Simulation summary

formula	space group	case	theory	remark	result	experiment
4H-ZnS	P63mc	started as P63mc	r2SCAN meta-GGA	doubtful: it includes the strain energy of another functional's geometry	energy relative to the zinc blende structure 1.29 meV/atom	-
rock-salt NbC	Fm-3m	+3% biaxial strain in the (001) plane	DFT (PBE)	-	volume 11.8 Å³/atom	unstrained NbC (Fm-3m): volume = 11.16 Å³/atom (diffraction)
TaNbN2	Pmm2	-	r2SCAN meta-GGA	-	volume 10.8 Å³/atom	-
Ba2Mg4Sb3As	Cm	-	DFT (PBEsol)	-	energy of formation -0.81 eV/atom	-